First-principles data

At the r2SCAN meta-GGA level, GeSi2 (P42/ncm) shows a bulk modulus K of 85 GPa.
At the r2SCAN+U level, La7Mo7O30 (R3) shows a V/N of 13.2 Å³ per atom.
At the r2SCAN meta-GGA level, calcium pyrovanadate (Ca2V2O7) (P-1) shows a formation enthalpy of -3.02 eV per atom. As measured, it has a formation enthalpy of -3088.6 kJ/mol (298 K).
According to r2SCAN meta-GGA, CaPrCo4P4 (P4/mmm) (remark: 4f moments left out) has a maximum magnetic moment on an individual atom of 0.79 μB, a spontaneous magnetization of 0.25 T, a modulus of the electron spin polarization P(EF) of 8 % and a ferromagnetic stabilization energy relative to the lowest competing magnetic order of 10 meV per magnetic atom.
According to r2SCAN meta-GGA, Ba2La2TiTa2O12 (R-3) has a V/N of 13.7 Å³ per atom.
At the r2SCAN+rVV10 level, NiCuBe2 (Fm-3m) shows a bulk modulus K of 178 GPa.
According to r2SCAN meta-GGA, Na4Ca4Mn8Sn3Sb5 (Pmm2) has a V/N of 24.7 Å³ per atom.
According to Meep, on r2SCAN with the gap of HSE06, HfTiNb4O8N4 (C2/m) has a metalens zone efficiency at 532 nm of 66 %.
According to r2SCAN+rVV10, M′-neodymium orthotantalate has a V/N of 13.1 Å³ per atom. Measurements on NdTaO4 (C2/c) find a volume of 13.12 Å³/atom (diffraction).
At the r2SCAN+rVV10 level, MgCdCl4 (P2/m) (temperature: 300) shows a phonon thermal conductivity κph in the direction where it is highest, from the Boltzmann equation with r2SCAN at 300 K of 4.43 W/(m K), an average lattice thermal conductivity κL at 300 K without isotope scattering (Boltzmann transport equation, r2SCAN) of 2.91 W/(m K), a 4ph scattering rate Γ_4ph normalised by the total rate for heat-carrying modes at 300 K (BTE with r2SCAN force constants) of 10.0 %, a Λ at κ_cum/κL = 0.5 (r2SCAN phonon BTE, 300 K) of 22.6 nm, a κL along a at 300 K (BTE, r2SCAN) of 3.28 W/(m K) and a BTE-calculated b-direction phonon thermal conductivity κph at 300 K in r2SCAN of 4.43 W/(m K).
At the r2SCANh, of the electrons alone, at long wavelengths level, In2Al3As5 (Imm2) shows a birefringence of 0.011 and a refractive index n of 3.000.
According to r2SCAN meta-GGA, HgIn2Se2 (P-6m2) has a bulk modulus K of 16 GPa.
According to r2SCAN meta-GGA, HgZnS2 (I-42d) has a total magnetic moment per atom of 0.00 Bohr magnetons per atom.
At the r2SCAN meta-GGA level, the CoGaAl(101) surface (Pnma) (treated as non-magnetic) shows a surface energy σ of 1.41 J/m².
According to HSE06 hybrid DFT, SrSiO3 (Pm-3m) has a calculated minimum direct energy gap of 5.53 eV, a calculated Eg (with SOC) of 4.84 eV, a theoretical density of 5.59 g/cc and an E_hull (compound itself excluded from the hull) of 310 meV/atom. When SrSiO3 (hexagonal SrSiO3) is measured, the density is 3.65 g/cm³ (single crystal).
According to r2SCAN+rVV10, the MgRu2O8(001) surface (P1) has a surface energy σ of 0.17 J/m².